{"formula": "AgHg2RhMg4", "sg": "R-3m", "xc": "PBEsol+DMFT", "calculated bandgap [eV]": 0.00}
{"formula": "GeSe3", "sg": "P21/m", "case": "+0.8% biaxial strain in the (001) plane", "xc": "rev-vdW-DF2", "calculated bandgap [eV]": 0.00, "measured": "GeSe3 (amorphous): optical gap = 2.04 eV (film, evaporated, as-deposited, Tauc plot)"}
{"formula": "PdSBr", "sg": "C2/m", "case": "-1.5% equibiaxial strain in (001)", "xc": "HSE12", "calculated bandgap [eV]": 1.72}
{"formula": "6H-SiC", "sg": "P63mc", "case": "strained +5.4% in shear between [11-20] and [1-100]", "xc": "DD-RSH-CAM", "calculated bandgap [eV]": 2.61, "measured": "unstrained SiC (α (mainly 6H), P63mc): band gap = 2.86 eV (298 K)"}
{"formula": "Sn4PtIrCaSr", "sg": "Amm2", "case": "-1% equibiaxial strain in (001)", "xc": "r²SCAN", "calculated bandgap [eV]": 0.00}
{"formula": "Cd6S2SeTe3", "sg": "P3m1", "xc": "PBEsol", "calculated bandgap [eV]": 0.00}
{"formula": "GaHg2NaS4", "sg": "Ama2", "xc": "HSE12s", "calculated bandgap [eV]": 1.57}
{"formula": "ZnS", "sg": "P63mc", "case": "[1-100] axis strained uniaxially by +2.25%", "xc": "revPBE0", "calculated bandgap [eV]": 4.04, "measured": "unstrained ZnS (sphalerite, F-43m): band gap = 3.54 eV (298 K)"}
{"formula": "monoclinic MoTe2", "case": "strained +2.25% in shear between [001] and [010]", "xc": "r2SCAN+D3(BJ)", "calculated bandgap [eV]": 0.00, "measured": "MoTe2 (P21/m): band gap = 0.01 eV (film, 1 layer, Arrhenius fit of resistance near charge neutrality)"}
{"formula": "Ni3Fe7", "sg": "C2/m", "xc": "HSE06", "calculated bandgap [eV]": 0.00}
{"formula": "PdOsSc2", "sg": "P4/mmm", "case": "at the lattice parameters of Sc2OsNi", "xc": "HSEsol", "calculated bandgap [eV]": 0.00}
{"formula": "Ga3AlNa4O8", "sg": "P1", "case": "at the lattice parameters of Cu4AlGa3O8", "xc": "TASK", "calculated bandgap [eV]": 5.76}
{"formula": "Mg8SeTe7", "sg": "Pmm2", "case": "[010] axis strained uniaxially by +1.5%", "xc": "r2SCAN0", "calculated bandgap [eV]": 3.97}
{"formula": "Al2B3N3Sb2", "sg": "R3m", "xc": "r2SCAN+rVV10", "calculated bandgap [eV]": 0.00}
{"formula": "Zn2HgCdS4", "sg": "Fmm2", "xc": "PBE0-1/3", "calculated bandgap [eV]": 3.32}
{"formula": "Al2GaScN4", "sg": "Cm", "xc": "DD-r2SCANH", "calculated bandgap [eV]": 5.15}
{"formula": "NiCo2MoSi5", "sg": "Cm", "case": "[001] axis strained uniaxially by +1%", "xc": "HSE06", "remark": "doubtful", "calculated bandgap [eV]": 0.23}
{"formula": "Ga2Al4N3As3", "sg": "P3m1", "xc": "HSE06", "calculated bandgap [eV]": 0.00}
{"formula": "GaCdNi2Fe4", "sg": "P-4m2", "xc": "PBEsol+DMFT", "calculated bandgap [eV]": 0.00}
{"formula": "TaCu3S3Te", "sg": "R3m", "xc": "PBEsol", "calculated bandgap [eV]": 1.53}
{"formula": "Hg3MgS4", "sg": "Amm2", "xc": "B1WC", "calculated bandgap [eV]": 1.10}
{"formula": "IrCr8", "sg": "I4/mmm", "case": "[001] axis strained uniaxially by +3%", "xc": "r²SCAN", "calculated bandgap [eV]": 0.00}
{"formula": "GaZnNO", "sg": "Pca21", "case": "[100] axis strained uniaxially by +3%", "xc": "r²SCAN", "calculated bandgap [eV]": 1.61}
{"formula": "TiTa2Ge", "sg": "Cmcm", "xc": "LDA+SOC", "calculated bandgap [eV]": 0.00}